Simulation summary

Fe_3 cluster supported on a MoS₂ monolayer, lowest total energy among the structures sampled, no cluster-surface reaction by r2SCAN+rVV10 (remark: this method missed its lab check; rests on an intact structure that is metastable against reacting with the surface) → energy gain per atom on clustering of isolated adatoms (positive if clustering is favorable) 0.46 eV, energy to remove one atom from the cluster as an isolated adatom 1.06 eV, excess energy per atom relative to the bulk metal 2.36 eV, average binding energy per atom of the supported cluster, free-atom reference (positive = bound) 2.53 eV
TiN (100), bare, reaction CF3C2H4SH → C3H4F3S* + H* (by S-H scission, on the surface's metal atoms), 1.16 nm² supercell by r2SCAN+rVV10 (remark: this method missed its lab check on barriers; a structure isn't fully relaxed) → Ea from the adsorbed state 0.56 eV, apparent activation energy relative to the separated reactants -0.43 eV
non-crystalline InGaZnO₄ formed by cooling at 3 kelvin per picosecond, In atom (bonded to 6 O at 2.11 to 2.51 Å), defect-free quenched configuration #5 by LAK on r2SCAN geometries (remark: such values missed their lab check, which had only other elements; a learned potential made the glass) → quadrupole coupling constant C_Q of ¹¹⁵In 263 MHz
rocksalt ScP (Fm-3m) by RPBE → unit-cell parameter a 5.359 Å; vs measured: a = 5.312 Å (X-ray diffraction)
gaseous SeO2Br2, name: dibromodioxoselenium by ωB97X-D3(BJ) → Hirshfeld charge on Se 0.59 e, Hirshfeld partial charge on each oxygen atom -0.31 e, Hirshfeld partial charge on each bromine atom 0.02 e
the gas-phase dissociative ionization e⁻ + (CH2SiCl2)2 → C2H4Cl3Si2⁺ (SMILES Cl[Si]1C[Si](Cl)(Cl)C1) (rearranged) + Cl + 2 e⁻, parent molecule: 1,1,3,3-tetrachloro-1,3-disilacyclobutane by B2GP-PLYP-D3(BJ)//ωB97X-D3(BJ) (remark: not checked against measurements) → reaction threshold energy from thermochemistry at 0 K 11.88 eV
an extra O atom in amorphous Ta4N5, in one cell, at the highest saddle of the easiest endless path, with nearby atoms Ta 1.99, Ta 2.04, Ta 2.18, Ta 2.34 Å away, without zero-point energy by PBEsol on rescaled r2SCAN geometries (remark: not checked against measurements; a lower path may have been missed; for H in metallic glasses such barriers are mostly above the measured ones; a learned potential made the glass) → per-atom permeation barrier with respect to gaseous triplet O₂ -0.46 eV
dissociation of adsorbed NH₃ into adsorbed NH₂ and H on Mo(110) with 1.7 preadsorbed Cp ligands per nm², surface cell area 1.75 nm² by harmonic transition-state theory on r2SCAN+rVV10//rev-vdW-DF2 (remark: the same calculation in rev-vdW-DF2 missed its lab check on clean surfaces' barriers; any barrier to entering the layer is left out) → log10 of the reactive sticking probability at 300 °C, assuming no blocking by the layer -0.5
(100)-oriented TiO₂/ZrO₂ superlattice in the rutile structure, 2 then 2 cation planes per repeat, zero-stress cell, Pc (No. 7), axes as in ideal rutile by DFT-PBEsol (remark: the same calculation in r2SCAN+rVV10 missed its lab check; the cell is polar, so this may be a frozen ferroelectric's response; undoped rutile TiO2 comes out much too soft) → frequency of the soft mode polarized along a 177 1/cm, b-axis soft-mode frequency 161 1/cm, soft TO mode frequency for E ∥ c 235 1/cm, relative weight of the soft mode in the phonon part of the permittivity (E ∥ a) 0.31, proportion of the ionic dielectric response along b arising from the soft phonon 0.16, soft-mode fraction of the ionic dielectric constant along c 0.12
pseudomorphic Mg on TiN(111), with a full layer of O in the places of the next N by rev-vdW-DF2 (remark: the same calculation in r2SCAN+rVV10 missed its lab check on wetting; an idealized termination) → ΔEf (ML 1) per atom vs. unstrained bulk metal, negative for wetting -0.31 eV, film growth energy per atom for monolayer 2, referenced to the relaxed bulk metal -0.04 eV, film growth energy per atom for monolayer 3, referenced to the relaxed bulk metal 0.05 eV, formation energy of the first monolayer per unit area, from the bulk metal and the bare substrate -0.64 J/m2, mean adatom binding energy in the first ML, gas-phase atom reference (positive = bound) 1.68 eV
bare W(110), surface W atom (bonded to 10 W, and to S of the adsorbate; level with the adsorbate-free surface's top heavy atom; one of 2 alike) beside intact adsorbed PhSH, coverage 0.88 per nm² by RPBE ΔSCF on r2SCAN+rVV10 geometries (remark: its lab check passed, but had no case like this; at best metastable, as a reacted form is lower) → W 4f7/2 core-electron binding energy (CEBE) from EF on a scale anchored to one measured line 31.13 eV, W 4f7/2 relative binding energy (substrate line set to zero) -0.26 eV
Si(100)-(2×1):Cl with Cl–Si–Si–Cl dimers, N atom (in C2H6N; bonded to 2 C, and to Si of the surface; N-C 1.46 Å, N-surface Si 1.71 Å) of reacted Sn(NMe2)4 (split into C4H12Cl2N2Sn (with Cl2 from the slab, with no bond to the surface) and 2 × C2H6N (on Si)), adsorbed at a surface density of 0.85 × 10¹⁴ per cm² by r2SCAN ΔSCF on r2SCAN+rVV10 geometries (remark: not checked against measurements; other products may be lower) → nitrogen 1s binding energy minus that of nitrogen bonded to 2 carbon atoms and one tin atom in gaseous Sn(NMe2)4 -0.04 eV, N 1s core-level shift in the initial-state approximation, referenced to N bonded to 2 C and Sn in gaseous tetrakis(dimethylamino)tin 1.49 eV, final-state (screening) part of the N 1s shift (relative to N bonded to 2 C and Sn in gaseous Sn(NMe2)4) -1.53 eV
Ge (Fd-3m), under a constant hydrostatic pressure of 8 GPa, in shear on (111) along [11-2], other stresses relaxed, stress and strain counted from the hydrostatic state by RPBE → shear force per unit deformed area at 21% shear strain 4.47 GPa, shear force per unit deformed area at 24.5% shear strain 4.32 GPa
gas-phase dissociative electron attachment e⁻ + SiH2(NMe3) → SiH2⁻ + NMe3 by ωB97M-V//ωB97X-D3(BJ) (remark: not checked against measurements) → reaction threshold energy from thermochemistry at 0 K 0.39 eV
clean NiAl(110) slab, O atom (bonded to C, and to Al of the surface; one of 2 alike) of intact adsorbed CO2, adsorbed at a surface density of 1.08 × 10¹⁴ per cm² by r2SCAN ΔSCF on r2SCAN+rVV10 geometries (remark: not checked against measurements; at best metastable, as a reacted form is lower) → ΔEB(O 1s) relative to C-bonded O in CO₂ gas with the surface's pre-adsorption work function added -5.55 eV, ΔBE_initial(O 1s) vs. O bonded to C in CO₂(g), with Φ of the adsorbate-free surface added -1.16 eV, final-state effect on the O 1s core-electron binding energy shift from O bonded to C in gaseous CO₂, with energy scales aligned by adding the adsorbate-free surface's work function -4.39 eV
CHCHCC(C)O(ads) → CCHCC(C)O(ads) + H(ads) on the Ir(211) surface by harmonic transition-state theory on rev-vdW-DF2 (remark: this method missed its lab check on barriers) → log₁₀ of the forward rate constant kf (s⁻¹) at 200 °C 5.3, log₁₀ of the forward rate constant kf (s⁻¹) at 300 °C 6.7, log₁₀ of the forward rate constant kf (s⁻¹) at 400 °C 7.7, log10 of the reverse rate coefficient in s⁻¹ per surface site at 300 °C, for unit coverages of the reacting species 5.7